In experiments on unstrained CrPb2O5 (C2/m), the volume is 15.86 Å³/atom (diffraction). phoenicochroite (CrPb2O5) (-0.8% strain applied along the [100] axis) was studied in PBEsol, where its atomic volume equals 16.0 Å^3/atom.

Experiment gives unstrained ZnCr2Se4 (Fd-3m) an ordered moment of 3 μB (for Cr, 4.2 K). ZnCr2Se4 in #227 (-0.8% strain applied along the [111] axis) was studied in PBE, where its largest on-site spin moment equals 2.845 Bohr magnetons, its strain energy per atom equals 0.464 meV atom⁻¹ and its stress along the uniaxial loading direction (positive for tension) equals -0.725 GPa.

Within PBEsol, a 2D slab of Sc2Te3 is found to have a valence band maximum below the vacuum level of 5.22 eV.

TaNbO5 in #6 (under biaxial strain of -1.6% in the (001) plane) was studied in PET-OMAD-S (machine-learned potential), where its atomic volume equals 13.5 Å^3/atom.

Within rVV10, SnGeO2 in #129 (under biaxial strain of +0.75% in the (001) plane) is found to have an atomic volume of 17.0 Å^3/atom.

Within LDA, MnFe2Ni3 in #123 (under biaxial strain of -1% in the (001) plane) is found to have an average DOS within approximately ±0.2 eV of the Fermi level of 1.066 states/eV per atom, a spin polarization near the Fermi level of -13.81 %, a largest on-site spin moment of 2.241 Bohr magnetons and a mean biaxial stress (tension positive) of -3.677 GPa.

As measured, ZrO2 (monoclinic, P21/c) has a highest zone-centre phonon of 757 cm⁻¹ (highest Raman-active mode, Raman spectroscopy). Within rigid-ion Morse (force field), rutile-type ZrO2 (remark: without LO-TO splitting) is found to have a top zone-centre optical mode of 929 cm-1.

WVGeSi3 in #8 was studied in r2SCAN, where its calculated E_gap equals 0.00 eV.

TiMnB in #69 was studied in r2SCAN (remark: doubtful: it includes the strain energy of another functional's geometry), where its E_form equals -0.31 eV/atom.

B2NP in #156 (+1% strain applied along the [0001] axis) was studied in GW (G₀W₀@PBE), where its calculated E_gap equals 1.08 eV.

SnGeC4 in P3m1 was studied in PET-MAD-S 1.6 (machine-learned potential), where its atomic volume equals 11.4 Å^3/atom.

Within PBE, Rb2WF4Cl2 in P4/mmm is found to have an E_form of -1.77 eV/atom.

Within PBEsol+D3(BJ), KLaZr2O6 in #121 is found to have a mh* (harmonic average over directions) of 1.283 m_e.

MnRuAs in #189 (external pressure of 1.5 GPa) was studied in LDA, where its average DOS within approximately ±0.2 eV of the Fermi level equals 0.698 states/eV per atom, its spin polarization near the Fermi level equals -13.99 % and its largest on-site spin moment equals 3.261 Bohr magnetons.

Cs2TiF6 in P-3m1 was studied in LDA, where its calculated E_gap equals 5.11 eV.

Pb3C2Ge in #156 was studied in PET-OMAD-S (machine-learned potential) (remark: without LO-TO splitting), where its top zone-centre optical mode equals 541 cm-1.